First-principles data

## Cs2AgPCl6 (P4/mmm), at 6 GPa
LDA results
density of states N(E) averaged over approximately E_F ± 0.2 eV: 0.126 states/eV per atom

## A15 Mo3Ga (Pm-3n), +2.25% biaxial strain in the (001) plane
PBE results
density of states N(E) averaged over approximately E_F ± 0.2 eV: 0.484 states/eV per atom
strain energy per atom: 21.07 meV per atom
⟨σ_∥⟩ (tension positive): 9.486 GPa

## InGaAsSb (R3m), on the lattice of InGaPSb
PBE+D3(BJ) results
density of states N(E) averaged over approximately E_F ± 0.2 eV: 0.118 states/eV per atom

## TaNbC2 (P4/mmm), -1% biaxial strain in the (110) plane
PBEsol results
density of states N(E) averaged over approximately E_F ± 0.2 eV: 0.331 states/eV per atom
mean magnitude of the group velocity on the Fermi surface: 8.724 10⁵ m/s
strain energy per atom: 5.904 meV per atom
⟨σ_∥⟩ (tension positive): -8.807 GPa

## SnSi3C (C2/m)
PBEsol results
remark: doubtful
density of states N(E) averaged over approximately E_F ± 0.2 eV: 0.321 states/eV per atom

## BiFeO3 (Pm-3m)
revPBE results
density of states N(E) averaged over approximately E_F ± 0.2 eV: 0.473 states/eV per atom
electron spin polarization in an energy window around E_F: -51.02 %
highest spin magnetic moment among all atomic sites: 3.110 μ_B
energy relative to the Pnma phase: 111.1 meV per atom
experiment: BiFeO3 (rhombohedrally distorted perovskite, R3c): ordered moment = 4.11 μB (single crystal, for Fe)

## HfNb (P21/m)
PBEsol results
density of states N(E) averaged over approximately E_F ± 0.2 eV: 1.343 states/eV per atom
mean magnitude of the group velocity on the Fermi surface: 2.977 10⁵ m/s

## IrPt (R-3m)
LDA results
density of states N(E) averaged over approximately E_F ± 0.2 eV: 1.302 states/eV per atom
mean magnitude of the group velocity on the Fermi surface: 4.980 10⁵ m/s

## A15 Mo3Al (Pm-3n)
LDA results
density of states N(E) averaged over approximately E_F ± 0.2 eV: 0.422 states/eV per atom

## NbO2 (I41/amd), -1.5% biaxial strain in the (001) plane
r2SCAN results
density of states N(E) averaged over approximately E_F ± 0.2 eV: 0.216 states/eV per atom
strain energy per atom: 12.74 meV per atom
⟨σ_∥⟩ (tension positive): -12.06 GPa

## Na2NiAs2 (Cmcm)
PBE results
density of states N(E) averaged over approximately E_F ± 0.2 eV: 0.251 states/eV per atom

## TiS2, two-dimensional crystal
PBEsol results
density of states N(E) averaged over approximately E_F ± 0.2 eV: 0.166 states/eV per atom

## dhcp Al (P63/mmc)
PBEsol results
density of states N(E) averaged over approximately E_F ± 0.2 eV: 0.405 states/eV per atom

## Ge2Ga2Te5 (P-3m1), +1.5% biaxial strain in the (0001) plane
PBEsol results
remark: doubtful
density of states N(E) averaged over approximately E_F ± 0.2 eV: 0.376 states/eV per atom

## L10 FePd (P4/mmm), at 1.5 GPa
r2SCAN results
density of states N(E) averaged over approximately E_F ± 0.2 eV: 0.575 states/eV per atom
mean magnitude of the group velocity on the Fermi surface: 5.610 10⁵ m/s
electron spin polarization in an energy window around E_F: -56.26 %
highest spin magnetic moment among all atomic sites: 3.155 μ_B
experiment: FePd (P4/mmm) at ambient pressure: ordered moment = 3.01 μB (for Fe, extrapolated from room temperature to 0 K, by neutron diffraction)

## GeC (P-6m2)
revPBE results
remark: doubtful
density of states N(E) averaged over approximately E_F ± 0.2 eV: 0.382 states/eV per atom